{"formula": "Cd2HgS2Se", "sg": "P3m1, #156", "xc": "MACE-MPA-0 (machine-learned potential)", "shear modulus (Hill average) [GPa]": 12.85, "Young's modulus (Hill average) [GPa]": 35.25, "elastic constant C11 [GPa]": 68.08, "elastic constant C12 [GPa]": 36.22, "elastic constant C13 [GPa]": 32.33, "elastic constant C33 [GPa]": 73.30}
{"formula": "YTiAu6", "sg": "P1", "case": "P1 order with 50% unlike pairs", "xc": "HSE06", "theoretical band gap [eV]": 0.00}
{"formula": "AuIn2", "sg": "Fm-3m", "case": "+3% biaxial strain in the (110) plane", "measured": "unstrained AuIn2 (Fm-3m): volume = 22.91 Å³/atom (diffraction)", "xc": "HISS+SOC", "volume [Å³ per atom]": 23.7}
{"formula": "CdSe", "sg": "R3m, #160", "measured": "CdSe (P63mc): volume = 28.05 Å³/atom (diffraction)", "xc": "SevenNet-0 (machine-learned potential)", "volume [Å³ per atom]": 30.0}
{"formula": "Np", "sg": "P4/nmm", "case": "+3% biaxial strain in the (001) plane", "measured": "unstrained Np (Pnma): volume = 19.22 Å³/atom (diffraction)", "xc": "PBEsol", "volume [Å³ per atom]": 18.1}
{"formula": "Lu5GdN6", "sg": "C2/m, #12", "xc": "PBEsol", "density [g/cm³]": 11.60, "mean distance to the nearest neighbour [Å]": 2.344, "lattice constant a [Å]": 5.807, "lattice constant b [Å]": 10.06, "lattice constant c [Å]": 5.805, "β of the conventional cell [°]": 109.5}
{"formula": "Ba2SrY3Ag3Sn3", "sg": "Imm2", "case": "+1% biaxial strain in the (100) plane", "xc": "PBEsol", "volume [Å³ per atom]": 28.5}
{"formula": "Sc2Sr2BaO6", "sg": "I4/mmm, #139", "xc": "GW (G0W0@r²SCAN)", "theoretical smallest direct gap [eV]": 3.289}